DFT results

Mn6CaGe6 (P6/mmm, No. 191)
functional: r2SCAN + spin-orbit coupling
spin magnetisation: 0.84 T

SnMn3 (Fm-3m, No. 225)
functional: r2SCAN + spin-orbit coupling
spin magnetisation: 0.60 T

CsEu2Cl5 (I4/mcm)
functional: r2SCAN + spin-orbit coupling
spin magnetisation: 0.71 T

CrK3F6 (Fm-3m, No. 225)
functional: r2SCAN + spin-orbit coupling
spin magnetisation: 0.21 T

Zn5MnSc6 (Immm, No. 71)
functional: r2SCAN + spin-orbit coupling
spin magnetisation: 0.16 T

Cu2Fe (I4/mmm, No. 139)
functional: r2SCAN + spin-orbit coupling
spin magnetisation: 0.94 T

AlCo3Y3 (Cmcm, No. 63)
functional: r2SCAN + spin-orbit coupling
spin magnetisation: 0.23 T

Cu6FeSnS8 (F-43m)
functional: r2SCAN + spin-orbit coupling
spin magnetisation: 0.10 T

Ag2EuSiS4 (I222, No. 23)
functional: r2SCAN + spin-orbit coupling
spin magnetisation: 0.47 T

Pd4FeV (Pmmm, No. 47)
functional: r2SCAN + spin-orbit coupling
spin magnetisation: 0.29 T

MnCoAs (Pnma)
functional: r2SCAN + spin-orbit coupling
spin magnetisation: 0.90 T

Rh2FeZr3 (P4/mmm, No. 123)
functional: r2SCAN + spin-orbit coupling
spin magnetisation: 0.11 T

Ti6CrGa5 (Immm)
functional: r2SCAN + spin-orbit coupling
spin magnetisation: 0.10 T

Mn4ZnAgSe8 (F-43m, No. 216)
functional: r2SCAN + spin-orbit coupling
spin magnetisation: 0.57 T

Ti5Co4Ga (P4/mmm)
functional: r2SCAN + spin-orbit coupling
spin magnetisation: 0.40 T

ZnRhNiFe (F-43m, No. 216)
functional: r2SCAN + spin-orbit coupling
spin magnetisation: 1.07 T

Heusler Co2MnGa (Fm-3m)
functional: r2SCAN + spin-orbit coupling
spin magnetisation: 1.13 T
expt.: saturation moment per atom = 1.012 μB (L21 full Heusler (Cu2MnAl type), magnetometry)

VFe4Pd (F-43m)
functional: r2SCAN + spin-orbit coupling
spin magnetisation: 1.23 T

Zn2Fe3 (P-1, No. 2)
functional: r2SCAN + spin-orbit coupling
spin magnetisation: 1.45 T

Ta2GdK2RbO8 (P-3m1, No. 164)
functional: r2SCAN + spin-orbit coupling
spin magnetisation: 0.32 T

Pd2MnAs (Fm-3m, No. 225)
functional: r2SCAN + spin-orbit coupling
spin magnetisation: 0.82 T

V4ZnS8 (F-43m, No. 216)
functional: r2SCAN + spin-orbit coupling
spin magnetisation: 0.30 T

RhK2Cl2F4 (I4/mmm, No. 139)
functional: r2SCAN + spin-orbit coupling
spin magnetisation: 0.07 T

breathing pyrochlore Cr4InLiS8
functional: r2SCAN + spin-orbit coupling
spin magnetisation: 0.53 T

L12 AlNi3
functional: r2SCAN + spin-orbit coupling
spin magnetisation: 0.24 T
expt.: saturation moment per atom = 0.0575 μB (L12)

Fe2CoSi (Pmmm)
functional: r2SCAN + spin-orbit coupling
spin magnetisation: 1.52 T
expt.: Fe2CoSi (F-43m): saturation moment per atom = 1.22 μB (polycrystal, 5 K, SQUID magnetometry at 5 T)

Al2MnV (F-43m, No. 216)
functional: r2SCAN + spin-orbit coupling
spin magnetisation: 0.06 T

Eu2GeI6 (P-31m)
functional: r2SCAN + spin-orbit coupling
spin magnetisation: 0.44 T

GaNiMn2 martensite (I-4m2, No. 119)
functional: r2SCAN + spin-orbit coupling
spin magnetisation: 0.14 T

Fe10GaB3 (Fm-3m)
functional: r2SCAN + spin-orbit coupling
spin magnetisation: 1.83 T

Fe2Pd3Cu (P4/mmm)
functional: r2SCAN + spin-orbit coupling
spin magnetisation: 1.04 T

GaNi12Fe3 (P4/mmm, No. 123)
functional: r2SCAN + spin-orbit coupling
spin magnetisation: 1.14 T